MgCdGe2As4 (I-4), at 2 GPa
functional: DD-r2SCANH
calculated direct gap E<sub>g</sub>,dir: 1.301 eV

scheelite-type BaWO<sub>4</sub>
functional: LMBJ
calculated direct gap E<sub>g</sub>,dir: 5.904 eV

chalcopyrite CuAlS2 (I-42d), -3% biaxial strain in the (110) plane
functional: GLLB-SC
calculated direct gap E<sub>g</sub>,dir: 3.589 eV
measured: unstrained CuAlS2 (chalcopyrite, I-42d): band gap 3.49 eV (direct)

YGaCO (P6<sub>3</sub>mc, hexagonal)
functional: PBEsol
calculated direct gap E<sub>g</sub>,dir: 2.591 eV

Cu<sub>2</sub>ZnGeTe<sub>4</sub> (I-42m, tetragonal), uniaxial strain ε = -1.5% along [100]
functional: HSE06
calculated direct gap E<sub>g</sub>,dir: 0.556 eV
energy difference ΔE with respect to the unstrained lattice: 0.938 meV/atom
uniaxial stress (tension positive): -0.678 GPa

In2GaP3 (I-4m2), at 2 GPa
functional: r2SCAN
calculated direct gap E<sub>g</sub>,dir: 1.368 eV

BaB<sub>2</sub>PbO<sub>6</sub> (R-3, rhombohedral), ε<sub>biax</sub> = +3% in the (10-10) plane
functional: DD-r2SCANH
calculated direct gap E<sub>g</sub>,dir: 5.175 eV

Mg3NSb (Pm-3m), -1.6% biaxial strain in the (001) plane
functional: HSE06
calculated direct gap E<sub>g</sub>,dir: 1.405 eV
measured: Mg3NSb (Pm-3m): smallest direct gap 1.3 eV (film, 295 K, optical absorption onset)

ScZnRhO<sub>4</sub> (Imma, orthorhombic), ε<sub>biax</sub> = +0.75% in the (100) plane
functional: HISS
calculated direct gap E<sub>g</sub>,dir: 3.696 eV

ordered Sc<sub>0.75</sub>In<sub>0.25</sub>N (Pmmn, orthorhombic)
functional: AM05
calculated direct gap E<sub>g</sub>,dir: 0.553 eV

Na<sub>2</sub>YBiTe<sub>3</sub>Se (Pm, monoclinic), ε<sub>biax</sub> = +2% in the (010) plane
functional: HISS
calculated direct gap E<sub>g</sub>,dir: 2.466 eV

TiPtO<sub>4</sub> (I4<sub>1</sub>md, tetragonal)
functional: vdW-DF2
calculated direct gap E<sub>g</sub>,dir: 0.763 eV

CdHg<sub>2</sub>ZnS<sub>4</sub> (P3m1, trigonal), lattice parameters set to MgHg<sub>2</sub>ZnS<sub>4</sub> values
functional: HSE06
calculated direct gap E<sub>g</sub>,dir: 1.266 eV

GaAl<sub>2</sub>As<sub>2</sub>Sb (Imm2, orthorhombic), ε<sub>biax</sub> = +1.2% in the (010) plane
functional: ωB97X
calculated direct gap E<sub>g</sub>,dir: 5.875 eV

Na<sub>2</sub>Li<sub>2</sub>TiO<sub>4</sub> (C2/m, monoclinic), lattice parameters set to Na<sub>2</sub>Li<sub>2</sub>HfO<sub>4</sub> values
functional: r2SCAN
calculated direct gap E<sub>g</sub>,dir: 3.067 eV

CaIn2SnO6 (R3), at 12 GPa
functional: HSE06
calculated direct gap E<sub>g</sub>,dir: 3.901 eV